First-principles data

Formula  Symmetry  System  experiment  Method  Result
rhombohedral AgCoAsCl  R3m  -  -  PBE  volume 18 Å³/atom
cubic YPb₃  Pm3̄m  -  -  rSCAN  mean Fermi velocity 6.368 10⁵ m/s
monoclinic VPtSe₄  P2/m  -  -  vdW-DF-cx  magnetic moment 0.2 μB/atom
cubic LiAg₂Ge  Fm3̄m  -  volume = 15.82 Å³/atom (diffraction)  r²SCAN  volume 16 Å³/atom
tetragonal Pb₂ScNbO₆  P4/mmm  -  -  MACE-MPA-0+D3(BJ) (machine-learned potential)  volume 14 Å³/atom
TaZrTi2N4  C2/m  on the lattice of HfZrTi2N4  -  r²SCAN  mean distance to the nearest neighbour 2.145 Å; mean distance from the Ta site to its 6 nearest neighbours 2.214 Å
Ge3Hf3N8  Cc  -  -  PBE  hole mass (harmonic mean over directions) 1.693 m_e
γ-Ni  -  -  C12 = 150 GPa (fcc, single crystal), C44 = 125 GPa (single crystal, 300 K), ordered moment = 0.62 μB (for Ni, neutron scattering), Poisson's ratio = 0.31 (fcc), longitudinal speed of sound = 6.04 km/s (polycrystal, 295 K), transverse speed of sound = 2.96 km/s (293 K, isotropic solid)  r²SCAN  elastic constant C12 170.3 GPa; elastic constant C44 146.4 GPa; largest spin moment on one atom 0.834 μB; Poisson's ratio (Hill average) 0.285; longitudinal speed of sound in a polycrystal 6.245 km/s; transverse speed of sound in a polycrystal 3.421 km/s